Calculated properties

According to DFT (PBEsol), the (100) surface of NaSn2 (Fmmm) (9.3 Å film) has a work function φ of 3.40 eV.
At the SevenNet-0 (machine-learned potential) level, a (1 1 1)-oriented surface of cubic Mg₃Cd (Pm3̄m) (thickness t = 12.5 Å) shows an E_surf of 0.47 J/m2.
According to WC, monoclinic Si₂GeO₆ (C2) has a calculated Eg of 4.55 eV.
According to DFT (PBEsol), a (112̄0)-oriented surface of hexagonal RuIr (P6̄m2) (thickness t = 8.2 Å) has a work function φ of 4.88 eV.
According to DFT (PBE), a Cl atom occupying a Se lattice site (next to 3 Mo) in hexagonal WMoSe₄ (P6̄m2) (doped at 1 in 16, biaxially strained by -1.6% in the (0001) plane) (remark: doubtful) has a total spin moment ms of the cell of 0.000 μB and a maximum atom-resolved spin moment of 0.000 μB.
At the DFT (PBE) level, LiAlO2 (P41212) shows a conduction-band effective mass of 0.48 m₀.
According to DFT (PBE), hexagonal Pt₂Si₃ (P6₃/mmc) has a volume per atom of 16.3 Å³/atom.
At the PBE+D3(BJ) level, 4H-NbSe₂ (P6̄m2) shows a ΔHf of -0.86 eV/atom.
According to DFT (PBE), monoclinic GeSi₂N₄ (P2₁/m) has a calculated smallest valence-to-conduction band gap at the same k-point of 3.930 eV.
At the DFT (PBE) level, a (0 1 0)-oriented surface of monoclinic Hf₄CN₃ (C2/m) (thickness t = 6.5 Å) shows a calculated Eg of 0.00 eV.
At the DFT-LDA level, a Te atom occupying a Sb lattice site in CdSb-type ZnSb (site fraction 1/16) shows a calculated energy of the lowest unoccupied state relative to the highest occupied state of 0.000 eV.
According to DFT (PBE), monoclinic ZrSn₃AsTe₇ (Cm) (two widely spaced dopants) has an average DOS within approximately ±0.4 eV of the Fermi level of 0.575 states/eV per atom.
At the DFT (PBE) level, an Al atom occupying a Cd lattice site in rhombohedral CdSnSbBi (R3m) (doped with 25% aluminum) shows an average DOS within approximately ±0.4 eV of the Fermi level of 0.194 states/eV per atom.
According to DFT-LDA, a two-dimensional crystal of orthorhombic GeSe (thickness of 2 layers) has an electron affinity of 3.85 eV. As measured, GeSe (Pnma) has an electron affinity of 4.27 eV (ionisation energy less the band gap).
At the DFT (r2SCAN) level, a Ga atom occupying an Al lattice site in chalcopyrite AgAlS₂ (I4̄2d) (site fraction 1/8) shows a calculated largest energy gap near the Fermi level of 2.365 eV and a calculated energy of the lowest unoccupied state relative to the highest occupied state of 2.365 eV. In the lab, undoped AgAlS2 (chalcopyrite, I-42d) shows a band gap of 3.13 eV.
At the PET-OMAD-S (machine-learned potential) level, orthorhombic WHfS₄ (Imma) shows a volume per atom of 18.9 Å³/atom.